Computed values

Ni7W (P-6m2, hexagonal) | PBEsol | length of lattice vector a: 4.996 Å | length of lattice vector c: 4.054 Å
Ti23SbAl8C16 (P3m1) | r2SCAN | length of lattice vector a: 6.150 Å | length of lattice vector c: 18.68 Å
Ir3HfCa2 (P6_3/mmc, hexagonal) | r2SCAN | length of lattice vector a: 5.708 Å | length of lattice vector c: 8.160 Å
ZrS (P4/nmm, tetragonal), tungsten atom occupying a zirconium lattice site, 12.5% W | r2SCAN | length of lattice vector a: 3.557 Å | length of lattice vector c: 5.813 Å | average distance from the dopant site to its 6 nearest neighbors: 2.638 Å | ΔV_atom/V_atom: 2.066 %
BiSc2NaO6 (R3, rhombohedral), calcium atom occupying a sodium lattice site, 1 in 4 | r2SCAN | length of lattice vector a: 5.514 Å | length of lattice vector c: 14.64 Å | average distance from the dopant site to its 6 nearest neighbors: 2.378 Å | ΔV_atom/V_atom: 0.888 %
Rh3Mg3Ge (R-3m, rhombohedral) | r2SCAN | length of lattice vector a: 8.456 Å | length of lattice vector c: 5.411 Å
beta-MoB2 (R-3m), W substituting for Mo, 1 in 8 | r2SCAN | length of lattice vector a: 3.014 Å | length of lattice vector c: 20.87 Å | average distance from the dopant site to its 10 nearest neighbors: 2.337 Å | ΔV_atom/V_atom: 0.010 %
Co9GdSi2 (I4_1/amd, tetragonal), palladium atom occupying a cobalt lattice site (12-fold site), 1 in 18 | PBEsol | length of lattice vector a: 9.607 Å | length of lattice vector c: 6.200 Å | average distance from the dopant site to its 12 nearest neighbors: 2.613 Å | ΔV_atom/V_atom: 1.714 %
Pt3V (Pm-3m, cubic), arsenic atom occupying a vanadium lattice site, 25% As | r2SCAN | length of lattice vector a: 3.920 Å | average distance from the dopant site to its 12 nearest neighbors: 2.804 Å | ΔV_atom/V_atom: 1.482 %
VGeSb (P4/nmm, tetragonal) | PBEsol | length of lattice vector a: 3.607 Å | length of lattice vector c: 7.804 Å | ρ_calc: 8.025 g/cm^3 | average distance from each atom to its closest neighbor: 2.647 Å | shortest interatomic distance: 2.550 Å
AsS2 (P21) | HSE06+D3 | length of lattice vector a: 7.247 Å | b: 10.22 Å | length of lattice vector c: 8.042 Å | angle β between the conventional lattice vectors a and c: 106.5 deg; vs observed: a = 7.916, b = 9.937, c = 7.118 Å (on the paper's own axes)
NiPd3Se6 (R3, rhombohedral), bromine atom occupying a selenium lattice site (site 1 of 2), 1 in 24 | r2SCAN | length of lattice vector a: 6.404 Å | length of lattice vector c: 16.69 Å | average distance from the dopant site to its 4 nearest neighbors: 2.621 Å | ΔV_atom/V_atom: 0.581 %
Ti3Hf5C8 (Cm, monoclinic), chlorine atom occupying a carbon lattice site (site 4 of 8), 1 in 24 | r2SCAN | length of lattice vector a: 5.603 Å | b: 3.234 Å | length of lattice vector c: 21.01 Å | average distance from the dopant site to its 6 nearest neighbors: 2.523 Å | ΔV_atom/V_atom: 1.882 %
pyrite-type PbO2, zinc atom occupying a lead lattice site, 12.5% Zn | r2SCAN | length of lattice vector a: 5.325 Å | average distance from the dopant site to its 6 nearest neighbors: 2.107 Å | ΔV_atom/V_atom: -2.341 %
YRu2Zn2C (P4/mmm) | r2SCAN | length of lattice vector a: 4.072 Å | length of lattice vector c: 5.410 Å
KH (Fm-3m, cubic), cesium atom occupying a potassium lattice site, 1 in 16 | r2SCAN | length of lattice vector a: 5.709 Å | average distance from the dopant site to its 6 nearest neighbors: 3.007 Å | ΔV_atom/V_atom: 2.947 %
In2Ge2O7 (Fd-3m), Ga substituting for Ge, 1 in 8 | r2SCAN | length of lattice vector a: 9.761 Å | average distance from the dopant site to its 6 nearest neighbors: 1.961 Å | ΔV_atom/V_atom: 0.692 %
HgCu2GeS4 (Fmm2, orthorhombic) | r2SCAN | length of lattice vector a: 7.791 Å | b: 7.794 Å | length of lattice vector c: 10.49 Å | ρ_calc: 5.512 g/cm^3 | average distance from each atom to its closest neighbor: 2.304 Å | mean nearest-neighbour (NN) distance of germanium for a coordination number of 4: 2.253 Å; vs observed: HgCu2GeS4 (tetragonal, low-temperature modification, I-42m): density = 5.5339 g/cm³ (X-ray density)
Al6Cu2NiPt (P3m1, trigonal), indium atom occupying an aluminum lattice site (site 6 of 6), 1 in 24 | r2SCAN | length of lattice vector a: 4.155 Å | length of lattice vector c: 9.962 Å | average distance from the dopant site to its 11 nearest neighbors: 2.819 Å | ΔV_atom/V_atom: 1.208 %
Zn5MgS5Se (Pm, monoclinic) | HSE06 | length of lattice vector a: 6.755 Å | b: 3.896 Å | length of lattice vector c: 9.539 Å
LiAlPb2O6 (R3) | r2SCAN | length of lattice vector a: 5.293 Å | length of lattice vector c: 14.17 Å
A15 Nb3Ge (Pm-3n), Mg substituting for Nb, 4.17% Mg | r2SCAN | length of lattice vector a: 5.152 Å | average distance from the dopant site to its 14 nearest neighbors: 3.037 Å | ΔV_atom/V_atom: 0.240 %
CuK6Si2O8 (P-1, triclinic) | HSE06 | length of lattice vector a: 6.238 Å | b: 6.708 Å | length of lattice vector c: 7.543 Å
Ga6N5P (R3) | r2SCAN | length of lattice vector a: 5.707 Å | length of lattice vector c: 16.14 Å